Within DFT (PBEsol), AlB2N2P [#156] (-1% biaxial strain in the (0001) plane) is found to have a volume of 9.3 Å³ per atom.
Within PBEsol+D3, defect chalcopyrite cadmium indium selenide is found to have a hole mass (harmonic mean over directions) of 0.234 m_e.
LuRh3B [Pm-3m] (on the lattice of ScRh3B) was studied in DFT (PBEsol), where its electron-phonon coupling constant λ equals 0.244 and its electrons' mean free path at 300 K equals 7.559 nm.
B11 AgTi [#129] (+3% biaxial strain in the (001) plane, other dimensions held) was studied in DFT (PBEsol), where its phonon-limited resistivity at 300 K equals 11.1 μΩ cm.
Pb2CdTe3 [P-3m1] was studied in DFT (PBEsol), where its elastic constant C44 equals 24.76 GPa, its Poisson's ratio (Hill average) equals 0.323, its longitudinal speed of sound in a polycrystal equals 3.033 km/s, its transverse speed of sound in a polycrystal equals 1.550 km/s and its elastic Debye temperature equals 164.2 K.
Within DFT (PBEsol), chalcopyrite Ga2PAs is found to have an elastic Debye temperature of 378.1 K.
Within DFT (PBEsol), ZnBeS2 [#115] is found to have a computed band gap of 2.92 eV.
Sr2SeO [#123] was studied in DFT (PBEsol), where its highest zone-centre vibration of the computed cell equals 229.7 cm⁻¹.
AlGa2N3 [#119] was studied in GW (G₀W₀@PBE), where its computed band gap equals 3.72 eV. Experimentally, AlGa2N3 (alloy, P63mc) has a band gap of 4.09 eV (film, photoluminescence peak).
Within PET-OMAD-S (machine-learned potential), rock-salt yttrium monosulfide [#225] is found to have a volume of 20.3 Å³ per atom. Experiment gives it a volume of 20.65 Å³/atom (diffraction).
Ga3P2Sb [#44] (on the lattice of In3P2Sb) was studied in DFT (PBEsol), where its mean distance to the nearest neighbour equals 2.569 Å and its mean distance from the Ga site to its 4 nearest neighbours equals 2.639 Å.
copper tantalum sulfide [#121] was studied in PET-MAD-S 1.6 (machine-learned potential), where its bulk modulus equals 83 GPa.
2H-LiNbS2 [P63/mmc] (at 6 GPa) was studied in PBE0@PBE, where its computed band gap equals 1.71 eV.
Within r2SCAN meta-GGA, Al3Cu2Ir [#123] (remark: doubtful: it includes the strain energy of another functional's geometry) is found to have a formation energy of -0.49 eV per atom.
TaNbC2 [P-6m2] was studied in PET-MAD-S 1.6 (machine-learned potential), where its elastic constant C44 equals 127.1 GPa, its Poisson's ratio (Hill average) equals 0.307, its longitudinal speed of sound in a polycrystal equals 6.422 km/s, its transverse speed of sound in a polycrystal equals 3.388 km/s and its elastic Debye temperature equals 478.5 K.
rock-salt NaCl [#225] (at 4 GPa) was studied in GW (G₀W₀@PBE), where its computed smallest direct gap equals 8.556 eV. Experimentally, NaCl (Fm-3m) at ambient pressure has a band gap of 8.6 eV (298 K).